Simulation summary

When Sc5AlIn2N8 (P2) (-0.75% (001) biaxial strain) is calculated with GGA-PBE, the hole mass (harmonic mean over directions) is 0.521 m_e.

When an isolated sheet of GaS (gallium(II) sulfide) (keeping the GaSe lattice) is calculated with LDA, the electron affinity is 4.59 eV.

We ran MACE-MPA-0 (machine-learned potential) on TiWO5 (I4mm) (remark: without LO-TO splitting) and found that its highest zone-center phonon frequency is 919 cm⁻¹.

We ran GGA-PBEsol on SnCO4 (P2) and found that its mean electron effective mass is 0.41 electron masses.

When Sr2Pb2ZrSnTi2O12 (I4mm) (-1% (110) biaxial strain) is calculated with GGA-PBEsol, the volume is 12.8 Å³ per atom.

When HfGe (F-43m) is calculated with GGA-PBEsol (remark: without LO-TO splitting), the highest zone-center phonon frequency is 206 cm⁻¹.

We ran PET-OMat-S (machine-learned potential) on Fe7Co5Ni2 (P2/m) and found that its shear modulus (Hill average) is 48.71 GPa, its Young's modulus (Hill average) is 133.1 GPa, its Poisson's ratio (Hill average) is 0.366, its longitudinal speed of sound in a polycrystal is 5.272 km/s, its transverse speed of sound in a polycrystal is 2.421 km/s and its elastic Debye temperature is 360.3 K.

When NbWO5 (Pmmm) is calculated with GGA-PBEsol, the calculated band gap is 0.00 eV.

We ran GGA-PBEsol on Ag2TaNbO6 (R3) (+1.5% (0001) biaxial strain) and found that its energy relative to the unstrained cell is 3.712 meV/atom and its mean in-plane stress, positive in tension is 3.356 GPa.

We ran rSCAN on Cu2PbSnS5 (P3m1) and found that its density of states within about 0.2 eV of the Fermi level is 0.683 states/eV per atom.

When Ca2In2O5 (Ima2) is calculated with PBE+D3 (remark: doubtful: the differences between the cells may be largely numerical noise or rounding), the hole mass (harmonic mean over directions) is 0.919 m_e.

We ran GGA-PBE on TiCrSb (P-62m) and found that its volume is 17.7 Å³ per atom.

We ran GGA-PBEsol on InB3N2As2 (R3m) and found that its density is 5.508 g/cm³, its mean distance to the nearest neighbour is 1.883 Å, its lattice constant a is 3.255 Å, its lattice constant c is 32.04 Å and its mean distance from the In site to its 4 nearest neighbours is 2.112 Å.

We ran PBE+D3 on In2PBr (Pmn2_1) (uniaxial [100] strain of -1.5%) and found that its calculated smallest direct gap is 1.036 eV.

When 14H-silicon carbide (+1.6% (0001) biaxial strain, out-of-plane dimension fixed) is calculated with PBE+D3(BJ), the mean electron effective mass is 0.45 electron masses. When unstrained SiC (phase not stated) is measured, the electron mass is 0.6 m_e.

When La2YLuO6 (Pm) is calculated with GGA-PBE, the density is 7.062 g/cm³, the mean distance to the nearest neighbour is 2.278 Å, the lattice constant a is 5.958 Å, the lattice constant b is 3.779 Å, the lattice constant c is 6.659 Å and the β of the conventional cell is 90.80 °.

When GeTi3O8 (P312) (uniaxial [0001] strain of -1.5%) is calculated with rigid-ion Morse (force field) (remark: doubtful), the volume is 22.5 Å³ per atom.

When cubic perovskite lead metastannate is calculated with r²SCAN, the volume is 13.5 Å³ per atom. Measurements on PbSnO3 (Fd-3m) find a volume of 15.39 Å³/atom (diffraction).

We ran r²SCAN on Li8S3O (Pm-3m) (+1.5% biaxial strain in the (001) plane) and found that its hole mass (harmonic mean over directions) is 0.828 m_e.

When Li2PdS2 (Immm) is calculated with r²SCAN, the mean electron effective mass is 0.42 electron masses.

When GaBP2 (P3m1) is calculated with GW (G₀W₀@PBEsol), the calculated smallest direct gap is 1.734 eV.

We ran SevenNet-l3i5 (machine-learned potential) on AlGa3N2Sb2 (Cm) (at 3 gigapascals) (remark: doubtful: it relaxed to a cell whose proportions differ from the given one's by over 8%) and found that its volume is 16.7 Å³ per atom.

We ran GGA-PBEsol on cubic cesium germanium bromide (Pm-3m) and found that its volume is 32.6 Å³ per atom.

When InAl2GaO6 (R3) (+3% biaxial strain in the (0001) plane) is calculated with r²SCAN (remark: doubtful), the hole mass (harmonic mean over directions) is 2.848 m_e.

When ordered Sn0.5Ge0.5O2 (Cmmm) (uniaxial [001] strain of +3%) is calculated with rigid-ion Morse (force field), the volume is 10.8 Å³ per atom.

When In2GaAlN4 (P2_1) (+3% shear, axes [100] and [010]) is calculated with PBE+D4, the calculated smallest direct gap is 0.824 eV.

We ran LDA on BiI (P63/mmc) and found that its volume is 44.8 Å³ per atom. Experimentally, BiI (C2/m) has a volume of 39.31 Å³/atom (diffraction).

We ran LDA (VWN) on AgAuSn (I4mm) (remark: doubtful) and found that its mean Fermi velocity is 10.79 10⁵ m/s.

We ran GGA-PBEsol on ordered Mg0.5Zn0.5O (P-4m2) and found that its lattice constant a is 3.252 Å, its lattice constant c is 4.482 Å, its density is 4.264 g/cm³, its mean distance to the nearest neighbour is 1.971 Å and its shortest distance from Zn to another atom is 1.982 Å.

We ran LDA on ZrIn8 (I4/mmm) (remark: doubtful: it includes the strain energy of another functional's geometry) and found that its formation energy is 0.03 eV per atom.

When HfZr2VN4 (Pmm2) is calculated with SevenNet-l3i5 (machine-learned potential), the volume is 11.4 Å³ per atom.

When MgZr3 (Pm-3m) is calculated with PBEsol+SOC, the density of states within about 0.2 eV of the Fermi level is 1.039 states/eV per atom and the mean Fermi velocity is 2.599 10⁵ m/s.